double perovskite La2NiPtO6, spins alternating (001) planes by r²SCAN -> volume 12.5 Å^3/atom
LiNbIrIn in No. 216 by r²SCAN -> directionally averaged hole effective mass (harmonic mean) 0.281 m_e, polycrystalline shear modulus in the Voigt-Reuss-Hill approximation 74.69 GPa, E_VRH 195.1 GPa, C11 233.0 GPa, C12 134.7 GPa
HfSSe in No. 3 by HSE06+D3(BJ) -> volume 27.6 Å^3/atom
ZrO2 (zirconium dioxide) in No. 152 by MACE-MPA-0 (machine-learned potential) -> volume 25.8 Å^3/atom [experiment: ZrO2 (P21/c): volume = 11.70 Å³/atom (diffraction)]
Hf2InP in P63/mmc, -0.75% biaxial strain in the (0001) plane by PET-OMAD-S (machine-learned potential) -> ΔE vs. the undeformed cell 1.171 meV atom⁻¹, ⟨σ∥⟩ (tension positive) -1.223 GPa
ZrCo6Ge6 in No. 191 by optB86b-vdW (remark: doubtful: it includes the strain energy of another functional's geometry) -> enthalpy of formation -0.36 eV atom⁻¹
InSiP in No. 160 by HSE06 (remark: doubtful) -> average electron effective mass 0.20 m_e
Mg2SnSiN4 in No. 39 by HSE06 -> relative energy vs. I-42m ordering 19.19 meV atom⁻¹
Mg3HgS4 in Pmm2 by r²SCAN -> average electron effective mass 0.28 m_e
MnNi6 in C2/m by PBEsol -> average Ni-site bond length (12 nearest neighbors) 2.463 Å
FeHf2Ga2 in No. 127 by r²SCAN -> near-Fermi-level density of states (DOS, window half-width ≈ 0.2 eV) 0.569 states/eV per atom, spin polarisation in the vicinity of the Fermi level -23.64 %, largest on-site spin moment 2.571 μ_B
khatyrkite (Al2Cu), -0.75% uniaxial strain along [100] by HSE06 (remark: doubtful: the k-mesh, or the interpolation on it, may be too coarse) -> near-Fermi-level density of states (DOS, window half-width ≈ 0.2 eV) 0.282 states/eV per atom
UCoGa in No. 189, +2.4% biaxial strain in the (0001) plane, other dimensions held by optB88-vdW+SOC -> net spin moment 0.34 μB per atom [experiment: unstrained UCoGa (P-62m): saturation moment per atom = 0.1867 μB (1.8 K, spontaneous magnetisation along c)]
NiCo5Ge3 in No. 193, at 4 GPa by LDA -> net spin moment 0.09 μB per atom
BeZnSe2 in No. 8, +1.6% uniaxial strain along [010] by HSE06+BSE -> refractive index at λ = 589 nm from the Bethe–Salpeter equation 2.753
Sr2PtAuIn12 in No. 139 by HSE06 -> bulk modulus B 51 GPa